portlandite calcium hydroxide by optB86b-vdW => incompressibility 39 GPa; vs expt.: bulk modulus = 32.2 GPa (single crystal, Brillouin scattering)
pyrochlore yttrium dititanate by PBEsol => incompressibility 200 GPa; vs expt.: bulk modulus = 170.7 GPa (single crystal, resonant ultrasound spectroscopy)
BaTiSi3O9 (space group P-6c2) by PET-MAD, Reuss's bound at 300 K, on a structure that the potential relaxed and DFT didn't => incompressibility 110 GPa; vs expt.: bulk modulus = 117.9 GPa (benitoite, low-pressure hexagonal, single crystal, single-crystal X-ray diffraction compression)
γ-tin nitride by r2SCAN => incompressibility 185 GPa; vs expt.: bulk modulus = 149 GPa (γ, spinel, equation of state)